Computed values

CHGNet 0.3.0 (machine-learned potential) run on α-diplatinum silicide, +2.4% strain applied along the [100] axis finished: atomic volume = 16 A^3/atom [observed: unstrained Pt2Si (I4/mmm): volume = 15.49 Å³/atom (diffraction)]
DFT-r2SCAN run on trigonal Sn2GeSeTe2 (No. 156) finished: atomic volume = 30 A^3/atom
MACE-MPA-0 (machine-learned potential) run on ε-Cu3Sn (No. 59) finished: atomic volume = 14 A^3/atom [observed: volume = 14.05 Å³/atom (diffraction)]
DFT-PBEsol run on rhombohedral Mo3Ru3Co (No. 160) finished: atomic volume = 14 A^3/atom
SevenNet-0 (machine-learned potential) run on orthorhombic Mn2FeGe (No. 40), -3% strain applied along the [001] axis finished: atomic volume = 12 A^3/atom
DFT-PBEsol run on tetragonal Ta2Se8I (No. 97) finished: atomic volume = 26 A^3/atom
DFT-PBE run on orthorhombic CsGeI2Br (No. 47) finished: atomic volume = 41 A^3/atom
DFT-PBEsol run on tetragonal SnSi3Ge4 (No. 121) finished: atomic volume = 23 A^3/atom